Formula	Space group	Case	Functional	Result	expt.
HgBr2	-	two-dimensional crystal	GLLB-SC	calculated bandgap 3.87 eV	-
HfW2TiO8	Cmm2, #35	+0.75% biaxial strain in the (001) plane	r2SCAN	near-Fermi-level density of states (DOS, window half-width ≈ 0.4 eV) 0.372 states/eV per atom	-
Si3N4	Fd-3m, #227	on the lattice of Ge3N4	PBEsol	ε_s 17.6	unstrained Si3N4 (amorphous): static permittivity = 7.5 (298 K)
MnSe	Cmc21, #36	+2% uniaxial strain along [010]	PBE+U	net spin moment 0.00 Bohr magnetons per atom	-
hcp Co	-	+0.8% biaxial strain in the (0001) plane	PBE	near-Fermi-level density of states (DOS, window half-width ≈ 0.2 eV) 0.883 states/eV per atom; mean Fermi speed 3.322 10⁵ m/s; spin polarization near the Fermi level -64.63 %; maximum atom-resolved spin moment 1.673 μ_B; E_strain 2.163 meV atom⁻¹; mean in-plane stress σ_∥ (positive = tensile) 3.555 GPa	unstrained Co (P63/mmc): ordered moment = 1.72 μB (for Co, 0 K, neutron diffraction)
HfZrN2	P4/mmm, #123	P4/mmm order with 22% unlike pairs	PET-OMat-S (machine-learned potential)	Hill shear modulus 131.5 GPa; E_Hill 334.8 GPa; highest Gamma-point phonon wavenumber of the calculated cell 515.4 1/cm; relative energy E_rel (reference: P4mm ordering) 3.665 meV atom⁻¹; ν (Hill average) 0.273; longitudinal wave velocity of the polycrystalline aggregate 6.364 km/s	-
V2Mn2Co11Ge5	R-3m, #166	-	PBE	maximum atom-resolved spin moment 3.180 μ_B	-
Cu2Se	Pn-3m, #224	at 4.5 GPa	r2SCAN	V/N 21.7 Å³ per atom	Cu2Se (F-43m) at ambient pressure: volume = 16.60 Å³/atom (diffraction)